According to GGA-PBE, CdNi3O4 (No. 221) has a N(E) within ~0.2 eV of EF of 0.363 states/eV per atom, a spin polarisation in the vicinity of the Fermi level of -31.68 % and a highest spin moment of any atom of 1.574 μB.
At the HSE level, a sheet of As2S3Sc2SeTe2 (keeping the Sc2Sb2SeS3Te2 lattice) (remark: doubtful) shows an electron affinity (EA) of 4.84 eV.
According to GFN1-xTB (tight binding), Mo4SSe7 (No. 156) (+2% biaxial strain in (0001), no Poisson relaxation) has an effective mass of electrons of 0.76 m0.
At the revPBE level, AlO3Ru (No. 221) (remark: not the ground state; doubtful) shows a N(E) within ~0.2 eV of EF of 0.385 states/eV per atom and a highest spin moment of any atom of 3.433 μB.
At the r²SCAN level, VCl3 (R-3) (+1.5% biaxial strain in the (0001) plane) (remark: not the ground state) shows a highest spin moment of any atom of 1.766 μB.
According to GGA-PBE, Pb5STe4 (I4/mmm) (+3.38% shear strain between [001] and [100]) has an effective mass of electrons of 0.17 m0.
At the r²SCAN level, Ti2Nb3CrN6 (P3m1) (+2% uniaxial strain along [11-20]) shows a net magnetic moment μ of 0.20 Bohr magnetons per atom.
According to rSCAN, a sheet of MnPTe3 (remark: doubtful) has a work function Φ of 4.35 eV.
According to PBE0@PBE, GeO8Si3 (No. 12) has a calculated band-gap energy of 6.31 eV.
According to GGA-PBEsol, GeN8Si5 (No. 6) ((001) plane strained biaxially by -1.6%) has a calculated Eg^dir of 4.226 eV.
According to SevenNet-l3i5 (machine-learned potential), NbO6Sr2Ti (No. 123) has a volume per atom of 13.0 Å^3/atom.
According to GGA-PBE, Mn3FeC3 (Cmcm) has a net magnetic moment μ of 1.05 Bohr magnetons per atom.
According to vdW-DF-cx, BrCsGeI2 (No. 25) has an effective mass of electrons of 0.18 m0.
At the GFN1-xTB (tight binding) level, Si11Sn (No. 156) (keeping the GeSi11 lattice) shows a N(E) within ~0.4 eV of EF of 0.105 states/eV per atom.
At the LDA (VWN) level, CoTe2 (P63/mmc) (remark: doubtful: it includes the strain energy of another functional's geometry) shows a structural energy difference relative to the Pnnm form of 148.0 meV atom⁻¹.
According to r²SCAN, a sheet of Al4Te2SeS (remark: doubtful) has an electron affinity (EA) of 3.65 eV.
According to GGA-PBEsol, LiNdOS (No. 129) has a highest spin moment of any atom of 2.844 μB.
At the PET-OMat-S (machine-learned potential) level, Cu2MnSn (No. 40) (remark: not the ground state; without LO-TO splitting) shows an ω_max(Γ) of 226 1/cm.
According to HSE, Ba2O6SnTi (No. 123) has a calculated Eg^dir of 3.272 eV.
At the WC level, rock salt BrCs (No. 225) shows a B0 of 14 GPa. As measured, BrCs (Pm-3m) has a bulk modulus of 15.8 GPa (295 K, average of room-temperature measurements in Landolt-Börnstein).
At the GGA-PBE level, simple cubic Si (remark: doubtful) shows a mean Fermi velocity ⟨vF⟩ of 13.24 10⁵ m/s.
According to HSE06@PBE, Cl6K3Sb (No. 225) has a calculated Eg^dir of 4.222 eV.
At the rev-vdW-DF2 level, Hf3Te8W (No. 44) shows a crystallographic density Dx of 8.371 g/cc, a ⟨dNN⟩ of 2.837 Å, a unit-cell parameter a of 3.776 Å, a lattice parameter b of 27.79 Å, a lattice parameter c of 6.579 Å and an average distance from the Hf site to its 6 nearest neighbors of 2.883 Å.
According to r²SCAN, HgIn2S4 (I-4) has an enthalpy of formation of -0.60 eV/atom.
At the SCAN level, SrSnTi2O6 (P4/mmm) (remark: doubtful: it includes the strain energy of another functional's geometry) shows an enthalpy of formation of -2.98 eV/atom.
According to PBE+D3(BJ), Al3B3N4Sb2 (No. 38) has a crystallographic density Dx of 4.228 g/cc, a ⟨dNN⟩ of 1.680 Å, a unit-cell parameter a of 5.714 Å, a lattice parameter b of 3.038 Å, a lattice parameter c of 18.69 Å and an average distance from the Sb site to its 2 nearest neighbors of 2.280 Å.
At the PW91 level, orthorhombic GePd shows a N(E) within ~0.2 eV of EF of 0.279 states/eV per atom.
At the r2SCAN+rVV10 level, O9Pb3Ti2Zr (No. 65) (at 6 gigapascals) shows a calculated Eg^dir of 2.440 eV.
At the GW (G0W0@PBEsol) level, gamma-CuI (No. 216) shows a calculated band-gap energy of 2.14 eV. As measured, it has a band gap of 3.06 eV (sphalerite, 298 K).
According to GGA-PBE, AsS3Tl3 (No. 160) (at 1 gigapascals) has a volume per atom of 27.5 Å^3/atom. In the lab, AsS3Tl3 (R3m) at ambient pressure shows a volume of 26.41 Å³/atom (diffraction).
According to RPBE+SOC, La2Sc2SiSn (No. 107) ((001) plane strained biaxially by +1%) has a calculated band-gap energy of 0.00 eV.
According to DFT-LDA, FeO6PbZr2 (No. 123) (remark: doubtful: it includes the strain energy of another functional's geometry) has an enthalpy of formation of -2.32 eV/atom.